Simulation summary

CsRbTlSb [Imm2], (010) surface, 6.2 Å film by HSEsol -> calculated band-gap energy 0.6 eV
Pb2SSe [Fmmm], (100) surface, 10.6 Å film by HSE -> calculated band-gap energy 0.5 eV [experiment: bulk PbS0.5Se0.5 (alloy, Fm-3m): band gap = 0.33 eV (300 K)]
MoO3-II [P21/m] by DD-RSH-CAM -> calculated band-gap energy 4.0 eV [experiment: MoO3 (orthorhombic alpha-MoO3, Pnma): band gap = 3.2 eV]
As2O3 [C2], sheet, 1 layer by rVV10 -> calculated band-gap energy 3.9 eV [experiment: bulk As2O3 (phase not stated): band gap = 4.0 eV]
Mg$_{2}$PtPd$_{3}$ [No. 65] by SCAN -> calculated band-gap energy 0.0 eV
InSn2Se4 [I-42d], (110) surface, 10.4 Å film by HSE -> calculated band-gap energy 0.0 eV
Ca$_{2}$GaGeAs(010) [No. 11], 4.1 Å thin film by HSE -> calculated band-gap energy 0.9 eV
Cd5S3SeTe [Imm2], (010) surface, 6.4 Å film by HISS -> calculated band-gap energy 2.2 eV
Cm$_{3}$CdO$_{4}$ [No. 221] by r²SCAN (remark: not the ground state; doubtful) -> calculated band-gap energy 0.0 eV
AlBN$_{2}$(11$\bar{2}$0) [No. 160], 5.7 Å thin film by HSE -> calculated band-gap energy 3.9 eV
BaRuIrGe$_{2}$(100) [No. 119], 4.3 Å thin film by TASK -> calculated band-gap energy 0.0 eV
HMnCl$_{3}$ [No. 2] by HSE (remark: not the ground state) -> calculated band-gap energy 4.5 eV
Cd$_{5}$S$_{4}$Te(100) [No. 119], 4.2 Å thin film by HSE12 -> calculated band-gap energy 2.6 eV [experiment: CdS0.8Te0.2 (alloy): optical gap = 2.0 eV (film, direct allowed transition, Tauc plot)]
Mg2InN [P63/mmc], (11-20) surface, 8.0 Å film by HSE -> calculated band-gap energy 0.0 eV
MoNiAu2 [P4mm], (110) surface, 7.8 Å film by HSE12 -> calculated band-gap energy 0.0 eV
Hg4ZnSe2Te3 [R3m], (11-20) surface, 6.6 Å film by HISS -> calculated band-gap energy 1.8 eV
ZrTaRu, slab model of the (110) surface, around 11 angstroms thick, outermost ruthenium swapped out for cobalt by HSE12s -> calculated band-gap energy 0.0 eV
MnPdNiGa(100) [No. 119], 7.6 Å thin film by r²SCAN -> calculated band-gap energy 0.0 eV
AlTiTaO$_{6}$(100) [No. 102], 6.9 Å thin film by HSE -> calculated band-gap energy 4.2 eV
CdHg$_{11}$S$_{12}$ [No. 6] by HSE -> calculated band-gap energy 0.6 eV
Cs2TlMnCl6 [Fm-3m], (110) surface, 7.5 Å film by GGA-PBEsol -> calculated band-gap energy 0.2 eV
NaYTl$_{2}$Cl$_{6}$ [No. 148] by HSE -> calculated band-gap energy 5.3 eV
Cd$_{4}$SnSe$_{2}$Te$_{3}$ [No. 5] by HSE -> calculated band-gap energy 0.0 eV
ScSiSe$_{3}$ [No. 148], ultrathin sheet, 2-layer stack by HSE06+D3(BJ) -> calculated band-gap energy 2.1 eV